When H4SnN2F2 (C2/m) (+1.5% shear strain between [001] and [010]) is calculated with GLLB-SC, the mean electron mass is 0.47 m_e. Experiment gives InP (P63mc) an electron mass of 0.078 m_e (nanostructure, along c, magneto-photoluminescence up to 29 T). When wurtzite indium phosphide is calculated with GGA-PBEsol, the mean electron mass is 0.05 m_e. When Ba3HfSn2O9 (Cmmm) is calculated with GGA-PBE, the mean electron mass is 0.27 m_e. When a two-dimensional (2D) nanosheet of InBiSb4Se6Te3 (+2.4% biaxial strain in its plane) is calculated with r2SCAN+D4, the mean electron mass is 0.29 m_e. We ran rev-vdW-DF2 on Ta2O5 (Pmmn) (-2.25% biaxial strain in the (100) plane) and found that its mean electron mass is 0.41 m_e. When monoclinic ScAgBr4 (P2/m) (-2.4% uniaxial strain along [001], other dimensions held) is calculated with vdW-DF-C09 (remark: doubtful), the mean electron mass is 1.39 m_e. When Cd2Mg6S5Se3 (P3m1) (-1.5% biaxial strain in the (0001) plane) is calculated with GGA-PBEsol, the mean electron mass is 0.21 m_e. When SnPI (Cm) (+2.25% shear strain between [010] and [001]) is calculated with GGA-PBEsol (remark: doubtful), the mean electron mass is 0.23 m_e. When rhombohedral ordered Sc0.5In0.5N (R-3m) is calculated with GGA-PBE (remark: doubtful), the mean electron mass is 0.70 m_e. When monoclinic Sn3S4Se2 (Cm) (-0.75% biaxial strain in the (001) plane) is calculated with LDA (remark: doubtful), the mean electron mass is 0.32 m_e. We ran LDA on K2SbNbO6 (Pmm2) (-1% biaxial strain in the (100) plane) and found that its mean electron mass is 0.23 m_e. We ran LDA on tetragonal Ba2ZrSnO6 (P4/mmm) and found that its mean electron mass is 0.40 m_e. Measurements on GaN (F-43m) find an electron mass of 0.15 m_e (zincblende, band edge). We ran r²SCAN on zinc blende gallium nitride and found that its mean electron mass is 0.17 m_e. When InGa2AlS6 (R3) is calculated with LDA, the mean electron mass is 0.11 m_e. When rhombohedral CdSnBr6 (R3) is calculated with PBE+D3(BJ), the mean electron mass is 0.56 m_e. When Mn2SnMoO7 (Cm) (+2% biaxial strain in the (001) plane) is calculated with GGA-PBE (remark: doubtful), the mean electron mass is 1.75 m_e. We ran PBE+D3(BJ) on monoclinic CaCdI4 (C2/m) and found that its mean electron mass is 0.60 m_e. When Al2O3 (Pna21) (-1% biaxial strain in the (001) plane) is calculated with GGA-PBEsol, the mean electron mass is 0.38 m_e. When monoclinic YGa2N3 (C2/c) is calculated with mBJ, the mean electron mass is 0.24 m_e. When trigonal BeZnSeTe (P3m1) (-1.5% biaxial strain in the (0001) plane) is calculated with GLLB-SC, the mean electron mass is 0.53 m_e. When rhombohedral ordered Si0.5Ge0.5 (R3m) is calculated with optB88-vdW, the mean electron mass is 0.26 m_e. We ran GGA-PBEsol on a two-dimensional (2D) nanosheet of SnSb2S2Te2 (+4% biaxial strain in its plane) (remark: doubtful: the gap is so narrow that the bands may be inverted) and found that its mean electron mass is 0.21 m_e. When HfZrSn2S8 (C2/m) is calculated with GLLB-SC, the mean electron mass is 0.27 m_e. We ran LDA on hexagonal InBN2 (P-62m) and found that its mean electron mass is 0.25 m_e.